First-principles data

With r²SCAN, we obtain for PtScZn2 (space group Fm-3m) a density of 10.10 g cm⁻³, an E_hull (compound itself excluded from the hull) of 52 meV/atom, a crystal binding energy relative to isolated atoms of 3.89 eV atom⁻¹ and a DOS(EF) of 0.32 per eV per atom.

Calculations on HgTe (space group P4/mcc) with r²SCAN yield a mean atomic volume of 42.4 A^3/atom. Experimentally, HgTe (F-43m) has a volume of 33.50 Å³/atom (diffraction).

Calculations on Cl6Cs2Pd (space group Fm-3m) with HSE06 yield a computed minimum direct band gap of 2.60 eV.

With PBE, we obtain for LiNa2O4Ta (space group C2/c) a mean atomic volume of 11.4 A^3/atom.

Calculations on Cu3I6In (space group P31m) with r²SCAN+rVV10 yield a total magnetic moment per atom of 0.00 Bohr magnetons per atom.

Calculations on ZrGe2 (space group Cmcm) with PBE yield a mean atomic volume of 18.5 A^3/atom. When it is measured, the volume is 17.78 Å³/atom (diffraction).

Calculations on FeF5 (space group I4/m) with r²SCAN+U yield an E_form of -1.67 eV atom⁻¹.

Calculations on AsCuKO4 (space group Cc) (element: K) with r²SCAN yield an energy above the convex hull with all potassium removed of 117 meV/atom.

Calculations on Ni2S4Sn (space group Cmmm) (transition: Néel) with r²SCAN fit to orders, Monte Carlo yield a Néel point from a spin-model fit to magnetic orders of 762 K.

With r²SCAN, we obtain for LiNiN (space group P4/mmm) a modulus of elasticity in shear of 52 GPa and an E-modulus of 132 GPa.

With r²SCAN+U, we obtain for F2Mn3O2 (space group C2/m) a mean atomic volume of 12.8 A^3/atom.

Calculations on Br3GeTl (space group Pnma) with HSE06 yield a computed minimum direct band gap of 3.05 eV.